When C-type lutetium pyrosilicate is calculated with PET-OMAD-S (machine-learned potential), the average volume per atom is 12.7 Å^3/atom. When it is measured, the volume is 12.51 Å³/atom (293 K, diffraction).

We ran MACE-MPA-0+D3(BJ) (machine-learned potential) on GaIn3As4 (Amm2) and found that its average volume per atom is 27.3 Å^3/atom.